BaIrGe3 (barium iridium germanide) (I4mm, No. 107), (110) surface plane | r²SCAN+rVV10 | surface formation energy: 1.28 J m-2
KCl3 (potassium chloride) (Pnma, No. 62) | DD-r²SCANH | calculated energy band gap: 5.38 eV
Ir3Pd/Ir(111) under −2% strain at 25 °C and 1 Pa | RPBE | energy change of the most favourable swap with the second atomic layer: 0.64 eV | ΔE‡(O + H): 1.26 eV | OH + H activation energy (Ea): 0.51 eV
AlN: AlN with 2 B and 1 Si added, and 2 Al removed, in charge state +2, structure 989d30 | Our DFT code (PBEsol) | energy difference ΔE with respect to the starting configuration: 0.21 eV
AcMgSi (P4/nmm) | DFT-r2SCAN | heat of formation: -0.51 eV per atom
Li2HfF6 (lithium hafnium fluoride) (P-31m, No. 162) | DFT-r2SCAN | net spin moment: 0.00 μB/atom
CoAcO3 (cobalt actinium oxide) (Pm-3m, No. 221), (211) surface plane | DFT-r2SCAN | surface formation energy: 1.10 J m-2
RbSrCl3 (rubidium strontium chloride) (Pnma, No. 62) | r²SCAN+rVV10 | EST (hole): 1.19 eV | self-trapped hole level depth: 3.19 eV | hole polaron hopping barrier: 0.26 eV
β-Cl4Th | r²SCAN+rVV10 | heat of formation: -2.58 eV per atom [experiment: formation enthalpy -1186.2 kJ/mol (298 K)]
ilmenite O3SnTi | vdW-DF-cx | calculated energy band gap: 1.16 eV [experiment: band gap 1.82 eV (powder, diffuse reflectance)]
GaSb, doped with 10^20.05 cm⁻³ Zn, grown at 700 °C with anion share 0.6 and 10^−1 bar of hydrogen, annealed at 400 °C | VASP (PBEsol with hybrid band edges) | log₁₀ of the hole density in cm⁻³: 20.05 | acceptor ionization energy: 0.0107 eV | log10 of the compensating charge concentration in cm⁻³: 17.06 | log₁₀(solubility/cm⁻³): 20.36 | supersaturation expressed as a chemical potential difference: -0.187 eV
intermetallic Ba2La2Cu13(0001) (R-3m, No. 166) | DFT-r2SCAN | E_vac − EF: 2.25 eV
PbNbSe2 (lead niobium selenide) (P-6m2, No. 187) | r²SCAN+rVV10 | heat of formation: -0.84 eV per atom
Heusler Co2SiTi | DFT-r2SCAN | volumetric mass density: 6.90 g cm⁻³ | energy relative to competing phases: -98 meV atom⁻¹ | cohesive energy of the solid: 5.39 eV per atom | D(EF): 0.20 per eV per atom
BrClNb (R-3, No. 148) | HSE06+D3 | heat of formation: -1.07 eV per atom
HfO2: monoclinic HfO2 with 2 C and 2 F added, and 2 O removed, structure 428e33 | Our DFT code (PBEsol) | energy difference ΔE with respect to the starting configuration: -0.56 eV
ilmenite-type MgSnO3 (R-3) | r²SCAN+rVV10 | mean atomic volume: 11.2 Å^3/atom
Si with 7×10¹³ cm⁻³ B at +0.42% strain | effective-mass theory with HSE06 parameters and dopant level | Eb: 35.9 meV | root-mean-square radius √⟨r²⟩: 2.93 nm
cubic double perovskite Ba2O6ScTa(110) | DFT-r2SCAN | surface formation energy: 1.48 J m-2
ordered Hf0.5Ti0.5N (R-3m, No. 166) | DFT-r2SCAN | volumetric mass density: 9.95 g cm⁻³ | energy relative to competing phases: 41 meV atom⁻¹ | cohesive energy of the solid: 7.05 eV per atom | D(EF): 0.39 per eV per atom
CaIrSi (P213) | DFT-r2SCAN | heat of formation: -0.80 eV per atom
delta-H2Nb(111) | DFT-PBE | E_vac − EF: 4.23 eV
4H-SiC, doped with 10^20.4 cm⁻³ Al and 10^19.8 cm⁻³ Ge, grown at 2200 °C with anion share 0.9 | HSE06 defect energies in mass action | log₁₀ of the hole density in cm⁻³: 19.55 | supersaturation expressed as a chemical potential difference: 0.112 eV
LiCu3SiS4 (Pnma) | DFT-HSE06 | calculated smallest direct gap: 2.92 eV
Ge, doped with 10^20.15 cm⁻³ Ga, grown at 600 °C with 10^−1 bar of hydrogen, annealed at 300 °C | VASP (PBEsol with hybrid band edges) (remark: in holes, at the solubility limit) | log₁₀ of the upper limit on doping in cm⁻³: 20.39
C15 LaRu2 (Fd-3m), (111) surface | DFT-PBE | E_vac − EF: 2.43 eV
Sr in a 4 nm thick Ga22In14N36 layer | HSE06 with charge correction, with the valence edge from PBE+U shifted to HSE06 | defect level above the VBM: 0.8099 eV
KLiIr4B4 (P4/mmm), (001) surface | DFT-PBE | surface formation energy: 0.40 J m-2
half-Heusler ZrCoSb (F-43m) | DFT-r2SCAN | mean atomic volume: 18.6 Å^3/atom
solid solution of 5% Ge in Si grown at 900 °C and containing 10^18.78 Ga dopant atoms per cm³ | Our DFT code (r²SCAN) | log₁₀ of the hole density in cm⁻³: 18.77 | log₁₀(solubility/cm⁻³): 20.17 | supersaturation expressed as a chemical potential difference: -0.489 eV
neutral VV in zinc-blende SiC at a lattice strain of (+0.4, −2, −2)% | Our DFT code (PBE, 216 sites) | zero-field splitting parameter D: 1020 MHz | non-axial zero-field splitting parameter E: 0.407 MHz | isotropic hyperfine coupling of ¹³C at C1: 61.1 MHz | ¹³C anisotropic hyperfine parameter b (C1 site): 20.8 MHz
20 µm of 3C-Al3GaN4, doped to 4e15 cm⁻³ | VASP (PBE) | breakdown voltage: 3640 V | maximum field strength at breakdown: 2.67 MV/cm | decimal logarithm of the current density due to tunnelling at breakdown: -9.65 A/cm² | hole ionisation threshold energy: 4.02 eV